Q: What does DFT-PBEsol give for AlYO3 in P3m1 (at 2 GPa) (remark: without LO-TO splitting)?
A: The highest zone-center phonon frequency is 725 cm-1.

Task: estimate the PET-OMat-S+D3(BJ) (machine-learned potential) result for ordered Ge1.5Si1.5N4 in R3, #146 (remark: without LO-TO splitting).
Answer: highest zone-center phonon frequency 902 cm-1

Q: What does PET-MAD-S 1.6 (machine-learned potential) give for Cu2In3 in C2/m, #12 (remark: without LO-TO splitting)?
A: The highest zone-center phonon frequency is 189 cm-1.

Measurements on BN (hexagonal, P63/mmc) at ambient pressure find a highest zone-centre phonon of 1370 cm⁻¹ (Lorentz oscillator parameters from literature infrared data).
Task: estimate the GFN1-xTB (tight binding) result for h-boron nitride (at 4 GPa) (remark: without LO-TO splitting).
Answer: highest zone-center phonon frequency 1274 cm-1

Task: estimate the GFN1-xTB (tight binding) result for CuAu-ordered Ga0.5Al0.5As in P-4m2, #115 (+1% biaxial strain in the (001) plane) (remark: without LO-TO splitting).
Answer: highest zone-center phonon frequency 322 cm-1

Q: What does DFT-PBE give for magnesium tin nitride in P3m1, #156 (remark: without LO-TO splitting)?
A: The highest zone-center phonon frequency is 639 cm-1.

Q: What does SevenNet-l3i5 (machine-learned potential) give for Br3Cs2HfI3 in R3m, #160 (remark: without LO-TO splitting)?
A: The highest zone-center phonon frequency is 190 cm-1.

Q: What does PET-OMAD-S (machine-learned potential) give for WMo2 in P-3m1 (-2.4% uniaxial strain along [0001]) (remark: without LO-TO splitting)?
A: The highest zone-center phonon frequency is 232 cm-1.

Q: What does DFT-PBE give for L12 Pt3Sn in Pm-3m, #221 (remark: without LO-TO splitting)?
A: The highest zone-center phonon frequency is 164 cm-1.

In experiments on NaI (Fm-3m), the highest zone-centre phonon is 115 cm⁻¹ (film, far-infrared transmission).
Task: estimate the DFT-PBE result for rock-salt sodium iodide (remark: without LO-TO splitting).
Answer: highest zone-center phonon frequency 101 cm-1

Task: estimate the DFT-PBEsol result for ordered HgS0.5Se0.5 in P3m1, #156 (remark: without LO-TO splitting).
Answer: highest zone-center phonon frequency 243 cm-1

Q: What does SevenNet-l3i5 (machine-learned potential) give for C15 HfMo2 (remark: without LO-TO splitting)?
A: The highest zone-center phonon frequency is 235 cm-1.